First-principles data

formula  space group  case  method  remark  result  measured
LiSn$_3$BiTe$_5$  R3m, #160  -  hybrid DFT (HSE06)  -  calculated direct gap E$_g$,dir 0.530 eV  -
PbS$_2$ (lead(IV) sulfide)  Pnnm, #58  -  GW (G0W0@r2SCAN)  -  calculated direct gap E$_g$,dir 1.616 eV  -
BaSrW$_2$O$_8$  I-4m2, #119  -  DFT (PBEsol)  -  calculated direct gap E$_g$,dir 4.560 eV  -
PbClI  P4/nmm  -  WC  -  calculated direct gap E$_g$,dir 2.536 eV  -
Cs$_2$SnBr$_4$I$_2$  I4/mmm, #139  (100) slab, t$_{film}$ = 7.9 Å  HISS  -  calculated direct gap E$_g$,dir 2.750 eV  Cs2SnBr4I2 (alloy, Fm-3m): optical gap 1.63 eV (film, UV-vis-NIR absorption edge)
Cd$_4$ZnTe$_5$  I-4, #82  (100) slab, t$_{film}$ = 15.2 Å  N12-SX  -  calculated direct gap E$_g$,dir 1.722 eV  bulk Cd4ZnTe5 (alloy, F-43m): band gap 1.57 eV (300 K, optical transmission cut-on)
Cu2MoSe4  P-42m  sheet, 1 layer  hybrid DFT (HSE06)  -  calculated direct gap E$_g$,dir 2.127 eV  -
MgY$_2$HfO$_6$  P2$_1$/c, #14  -  hybrid DFT (HSE06)  -  calculated direct gap E$_g$,dir 6.762 eV  -
lithium niobate-type magnesium titanate  -  -  HISS  -  calculated direct gap E$_g$,dir 6.199 eV; orientationally averaged effective hole mass (harmonic average) 2.225 mₑ  MgTiO3 (geikielite, R-3): band gap 3.7 eV
BeCdSSe  P3m1, #156  (11-20) slab, t$_{film}$ = 5.7 Å  hybrid DFT (HSE06)  -  calculated direct gap E$_g$,dir 3.122 eV  -
Ga$_2$NP  Cm, #8  -  hybrid DFT (HSE06)  -  calculated direct gap E$_g$,dir 0.581 eV  -
Pb5SnSe6  Amm2  sheet, 1 layer  hybrid DFT (HSE06)  -  calculated direct gap E$_g$,dir 1.713 eV  -
GeP  R3m  -  HSE12  doubtful  calculated direct gap E$_g$,dir 1.986 eV  GeP (C2/m): band gap 0.9 eV
Pb$_3$Sn$_2$S$_4$Se  I4mm, #107  (110) slab, t$_{film}$ = 11.7 Å  hybrid DFT (HSE06)  -  calculated direct gap E$_g$,dir 1.111 eV  -
CsCuS  Cmcm  (100) surface, 5.3 Å film  hybrid DFT (HSE06)  -  calculated direct gap E$_g$,dir 2.218 eV  -
NaBH4  P42/nmc  (001) surface, 11.6 Å film  TPSS  -  calculated direct gap E$_g$,dir 6.307 eV  -
CaCl$_2$ (calcium chloride)  P4$_2$/mnm, #136  (101) slab, t$_{film}$ = 3.5 Å  DFT (PBEsol)  -  calculated direct gap E$_g$,dir 4.511 eV  bulk CaCl2 (Pnnm): band gap 10.5 eV (single crystal, XPS and quantum yield)
HgZnS$_2$  Pmc2$_1$, #26  (010) slab, t$_{film}$ = 6.9 Å  hybrid DFT (HSE06)  -  calculated direct gap E$_g$,dir 2.288 eV  -
HgZn$_3$STe$_3$  P3m1, #156  (11-20) slab, t$_{film}$ = 8.5 Å  HSE12s  -  calculated direct gap E$_g$,dir 2.235 eV  -
Hf$_3$TiS$_8$  R-3m, #166  two-dimensional (2D) nanosheet, 3L  r2SCAN+SOC  -  calculated direct gap E$_g$,dir 0.854 eV  -
Hf$_2$S$_3$Se  Pm, #6  two-dimensional (2D) nanosheet, thickness 1 layer  DFT (LDA)  -  calculated direct gap E$_g$,dir 0.840 eV  -
AlSe (aluminum monoselenide)  P6$_3$mc, #186  two-dimensional (2D) nanosheet, 2L  r2SCAN+D3(BJ)  -  calculated direct gap E$_g$,dir 2.863 eV  -
HfS2  R-3m  sheet, 1 layer  HSE12  -  calculated direct gap E$_g$,dir 3.354 eV; orientationally averaged effective hole mass (harmonic average) 0.258 mₑ  -
BiGaO3  Pmc21  (010) surface, 11.8 Å film  HISS  -  calculated direct gap E$_g$,dir 3.458 eV  -
PbSnS2  P21/c  sheet, 3 layers  r2SCAN+rVV10  -  calculated direct gap E$_g$,dir 1.601 eV  -
MgCuP  P6$_3$mc, #186  (11-20) slab, t$_{film}$ = 9.9 Å  HSE12s  doubtful: the cells may differ in a second way, such as a distortion that only some of them made, so their differences needn't come from the stated change  calculated direct gap E$_g$,dir 1.292 eV  -
MgZn$_3$O$_4$  P2$_1$/m, #11  -  r2SCAN+D3(BJ)  -  calculated direct gap E$_g$,dir 2.403 eV  MgZn3O4 (alloy, P63mc): band gap 3.83 eV (film, optical absorption)
Cd$_2$HgO$_3$  Imm2, #44  (010) slab, t$_{film}$ = 21.7 Å  hybrid DFT (HSE06)  -  calculated direct gap E$_g$,dir 0.658 eV  -
PbAl$_2$ZrO$_6$  P-3m1, #164  (11-20) slab, t$_{film}$ = 3.4 Å  HISS+SOC  -  calculated direct gap E$_g$,dir 4.171 eV  -
Pb3O4  Pbam  (100) surface, 10.2 Å film  DFT (LDA)  -  calculated direct gap E$_g$,dir 1.514 eV  -
MoSSe  Pmmn, #59  two-dimensional (2D) nanosheet, thickness 1 layer  HSE06+D3  -  calculated direct gap E$_g$,dir 2.135 eV  -
In$_2$GeS  I-42d, #122  (110) slab, t$_{film}$ = 6.3 Å  hybrid DFT (HSE06)  -  calculated direct gap E$_g$,dir 1.025 eV  -